Computed values

| compound | space group | system | experiment | functional | remark | result |
|---|---|---|---|---|---|---|
| hexagonal C<sub>2</sub>Zr<sub>3</sub> | P6<sub>3</sub>/mmc, hexagonal | lattice fixed to that of Ta<sub>3</sub>C<sub>2</sub> | - | GGA-PBEsol | - | average nearest-neighbour interatomic distance 2.178 Å; avg. 1NN shell distance (Zr site) 2.209 Å |
| tetragonal AgCl<sub>6</sub>Cs<sub>2</sub>Tl | P4/mmm, tetragonal | - | - | GGA-PBEsol | - | ρ 4.523 g/cm^3; average nearest-neighbour interatomic distance 2.810 Å; lattice constant a 5.246 Å; ⟨d<sub>NN</sub>⟩ (Tl site, 6-fold coordination) 2.622 Å |
| trigonal Cd<sub>2</sub>HgTe<sub>4</sub>Zn | P3m1, trigonal | P3m1 site ordering, fraction of unlike pairs = 30% | - | GGA-PBEsol | - | volume per atom 33 Å³/atom |
| orthorhombic PbS | Cmcm, orthorhombic | - | PbS (cubic, Fm-3m): density 7500 kg/m³, or 7.5 g/cm³ (299 K) | r²SCAN+rVV10 | - | lattice constant a 4.130 Å; lattice parameter b 11.73 Å; length of lattice vector c 4.259 Å; ρ 7.700 g/cm^3; average nearest-neighbour interatomic distance 2.682 Å |
| tetragonal FeLa<sub>2</sub>O<sub>6</sub>Sc | P4/mmm, tetragonal | - | - | CHGNet 0.3.0 (machine-learned potential) | - | B<sub>0</sub> 168 GPa |
| CaB2I8 | P-3m1 | - | - | PBE+D3(BJ) | - | ρ 3.913 g/cm^3; average nearest-neighbour interatomic distance 2.320 Å; lattice constant a 7.692 Å; length of lattice vector c 8.920 Å; ⟨d<sub>NN</sub>⟩ (Ca site, 6-fold coordination) 3.131 Å |
| orthorhombic Si<sub>8</sub>Ta<sub>3</sub>Ti | C222, orthorhombic | -1.2% [010] uniaxial strain | - | r²SCAN | - | longest Si–neighbour distance in the first coordination sphere 3.222 Å; avg. transverse strain ε<sub>T</sub> 0.447 % |
| orthorhombic MoN<sub>2</sub>W | Pmm2, orthorhombic | - | - | LDA | - | electronic DOS in a window of about ±0.2 eV centered on the Fermi energy 0.532 states/eV per atom; avg. Fermi velocity v<sub>F</sub> 5.344 10⁵ m/s |
| tetragonal HfO<sub>6</sub>Sr<sub>2</sub>Zr | P4/mmm, tetragonal | under 10 GPa pressure | - | HSE | - | calculated minimum direct band gap 5.294 eV |
| tetragonal CdO<sub>2</sub>Zn | P4/mmm, tetragonal | - | - | GGA-PBE | - | ρ 7.169 g/cm^3; average nearest-neighbour interatomic distance 2.293 Å; lattice constant a 3.255 Å; length of lattice vector c 4.586 Å; ⟨d<sub>NN</sub>⟩ (Zn site, 6-fold coordination) 2.299 Å |
| monoclinic CoFe<sub>3</sub>NiPt<sub>3</sub> | P2/m, monoclinic | - | - | GGA-PBEsol | - | electronic DOS in a window of about ±0.2 eV centered on the Fermi energy 0.758 states/eV per atom; degree of spin polarisation around E<sub>F</sub> -44.49 %; largest atomic spin magnetic moment 2.808 μ_B |
| HgAsSe2 | R-3m | - | - | PET-OMat-S (machine-learned potential) | - | volume per atom 24 Å³/atom |
| SnHgSe2 | Cm | - | - | PBE+D3(BJ) | - | min. Sn–1NN distance 2.624 Å; longest Sn–neighbour distance in the first coordination sphere 2.738 Å |
| tetragonal HgS<sub>4</sub>Sn<sub>2</sub>Zn | P4/nmm, tetragonal | - | - | rVV10 | - | heat of formation -0.3 eV atom⁻¹ |
| NbMoTe4 | P21/m | - | - | rVV10 | - | ⟨d<sub>NN</sub>⟩ (Nb site, 8-fold coordination) 2.908 Å |
| orthorhombic AsBiCd<sub>5</sub>P<sub>2</sub>Zn | Amm2, orthorhombic | under biaxial strain of +1.5% in the (001) plane | - | GGA-PBE | - | electronic DOS in a window of about ±0.2 eV centered on the Fermi energy 0.104 states/eV per atom |
| tetragonal AgF<sub>6</sub>MnNi | P4<sub>2</sub>nm, tetragonal | - | - | PBE+U | - | heat of formation -2.2 eV atom⁻¹ |
| hexagonal PbSSeZn | P-6m2, hexagonal | - | - | LDA | doubtful: it includes the strain energy of another functional's geometry | heat of formation -0.4 eV atom⁻¹ |
| α-quartz SiO2 | P3221 | +1.2% biaxial strain in the (10-10) plane | unstrained SiO2 (quartz, P3121): band gap 9.0 eV (approximate) | HSE06@PBE | - | calculated VBM–CBM gap 7.4 eV |
| orthorhombic Ba<sub>2</sub>O<sub>9</sub>SrZr<sub>3</sub> | Cmmm, orthorhombic | - | - | GGA-PBE | - | calculated VBM–CBM gap 3.3 eV |
| cubic Cd<sub>3</sub>S<sub>4</sub>Zn | P-43m, cubic | (001) biaxial strain, ε<sub>∥</sub> = +1%, ε<sub>⊥</sub> = 0 | - | GGA-PBEsol | - | energy relative to the unstrained structure 1.957 meV/atom; ⟨σ<sub>∥</sub>⟩ (tension positive) 1.327 GPa |
| tetragonal InSn | P4/mmm, tetragonal | - | - | GGA-PBE | doubtful: the k-mesh, or the interpolation on it, may be too coarse | electronic DOS in a window of about ±0.4 eV centered on the Fermi energy 0.501 states/eV per atom |
| cubic Al<sub>4</sub>As<sub>3</sub>P | P-43m, cubic | uniaxial [001] strain of +2%, laterally clamped | - | PET-OMat-S (machine-learned potential) | - | energy relative to the unstrained structure 3.165 meV/atom; uniaxial normal stress (compression negative) 2.183 GPa |
| wurtzite ZnS | P63mc | - | C44 28.6 GPa | Stillinger-Weber (force field) | - | elastic tensor component C<sub>44</sub> 20.44 GPa |